formula & symmetry & case & experiment & functional & remark & result \\
\hline
Sm3NS3 & Pnma & (100) surface & - & r2SCAN & - & surface energy 0.5 J/m² \\
InGaAsP(01$\bar{1}$8) slab & R3m & - & - & r2SCAN & - & surface energy 0.6 J/m² \\
CdAlAsTe & R3m & - & - & r2SCAN & - & density 5.03 g/cm³; energy above competing phases 122 meV/atom; cohesive energy 2.93 eV/atom \\
K$_{2}$BaMnV$_{2}$O$_{8}$ & P$\bar{3}$m1 & - & - & r2SCAN+U & - & formation energy -2.6 eV per atom \\
HgC$_{4}$N$_{2}$H$_{14}$Br$_{4}$ & P2$_{1}$/c & - & - & r2SCAN+D4 & - & volume 12 Å³ per atom \\
Ho$_{2}$RuIr$_{3}$ & P6$_{3}$/mmc & - & - & r2SCAN & 4f moments left out & net magnetic moment 0.0 μB per atom \\
hcp iron & - & - & Fe (bcc, Im-3m): saturation magnetisation = 2.145 T; Fe (γ (fcc), Fm-3m): ordered moment = 0.7 μB (for Fe, approximate, metastable γ-Fe at low temperature) & r2SCAN & - & largest atomic moment 2.87 μB; magnetisation 2.65 T; size of the spin polarisation at Fermi level 74 %; lead of parallel spins over the best other order 110 meV per magnetic atom \\
Ta6W3Mo & P21/m & - & - & r2SCAN & - & shear modulus 64 GPa; Young's modulus 176 GPa \\
Ga$_{2}$Hf$_{5}$N$_{3}$ & R$\bar{3}$m & - & - & PBEsol & - & calculated band gap 0.0 eV \\
Ta2W5 & R-3m & - & - & r2SCAN & - & formation energy -0.1 eV per atom \\
lead(II) oxide & P4/nmm & - & band gap = 1.94 eV (an indirect gap, at 300 K, by optical absorption, on a single crystal) & HSE06 & - & calculated band gap 2.6 eV \\
SrB2S4 & R-3 & - & - & r2SCAN & - & density 2.49 g/cm³; energy above competing phases 9 meV/atom; cohesive energy 4.78 eV/atom \\
Sc$_{4}$TeS$_{2}$ & R$\bar{3}$m & - & - & r2SCAN & - & volume 21 Å³ per atom \\
AgLiSiF6 & P-31c & - & - & r2SCAN+rVV10 & - & calculated band gap 3.7 eV \\
AcAlO3 & Pm-3m & (211) surface & - & HSE06, as a correction to r2SCAN+rVV10 & about 1.2 eV less on a face of like energy & ionisation energy by HSE06 7.10 eV; electron affinity by HSE06 1.52 eV \\
Ca3FeRhO6 & R-3c & - & - & r2SCAN & - & density 4.79 g/cm³; energy above competing phases 15 meV/atom; cohesive energy 5.42 eV/atom \\